DFT results

Formula	Symmetry	Case	Method	Theoretical E_gap [eV]	experiment
ZrScYBaO6	R3	-	r2SCAN	4.79	-
germanium(IV) oxide	Pnma	-	GW (G₀W₀@r²SCAN)	4.95	GeO2 (amorphous): optical gap 5.63 eV
η-Ta2N3	Pnma	-	HSE06	0.00	-
bismuth orthoniobate	Cc	-	r2SCAN	3.65	BiNbO4 (phase not stated): band gap 3.5 eV
Sn2ScSbS6	P1	-	HSE06+D3	1.43	-
Be4VNb3B4	P-6m2	-	HSE06	0.00	-
WSr2O4S	P-1	-	r2SCAN	2.43	-
Tl4O4C	P-3m1	-	r2SCAN	1.09	-
zirconium(III) nitride	P63/mmc	-	HSE06	0.00	ZrN (phase not stated): band gap 0 eV (metallic, no gap)
Ag2Se	I4/m	-	DD-r²SCANH with spin-orbit coupling	2.63	Ag2Se (P212121): band gap 0.2 eV (polycrystal)
SbI2Cl	P-1	-	HSE06	2.88	-
Sc4CS3	P2/c	-	r2SCAN	0.00	-
SnGeSeS	P21/m	-	G0W0 with spin-orbit coupling	1.45	-
MgCu2O4	P2/c	nonmagnetic calculation	r2SCAN	0.23	-
Ni3Co3C	P-3m1	-	PBEsol	0.00	-
BaSb2Te4	Fdd2	nonmagnetic calculation	HSEsol	1.27	-